* Al1 P1 Se1 Zn1 (Pbam, #55): r2SCAN volume 22.0 Å³/atom
* TaBO4 (I41/amd): PBE volume 9.1 Å³/atom; vs measured: volume 8.82 Å³/atom (diffraction)
* delta-TaN: r2SCAN volume 10.6 Å³/atom; vs measured: TaN (P6/mmm): volume 11.28 Å³/atom (diffraction)
* Li2 O5 Si2 (Ccc2, #37): PBEsol volume 11.4 Å³/atom; vs measured: volume 11.23 Å³/atom (293 K, diffraction)
* titanium oxide (Ti<sub>2</sub>O<sub>3</sub>) (C2/c, #15): r2SCAN+U volume 10.8 Å³/atom; vs measured: Ti2O3 (R-3c): volume 10.44 Å³/atom (diffraction)
* potassium tantalum sulfide (K<sub>3</sub>TaS<sub>4</sub>) (I-43m, #217): PBE volume 30.4 Å³/atom; vs measured: K3TaS4 (Pnma): volume 29.71 Å³/atom (293 K, diffraction)
* tungsten carbide (WC) (P6<sub>3</sub>/mmc, #194): r2SCAN volume 10.5 Å³/atom; vs measured: WC (P-6m2): volume 10.38 Å³/atom (300 K, diffraction)
* Cl1 F8 Sb1 (P-1, #2): r2SCAN+rVV10 volume 14.0 Å³/atom; vs measured: volume 15.63 Å³/atom (diffraction)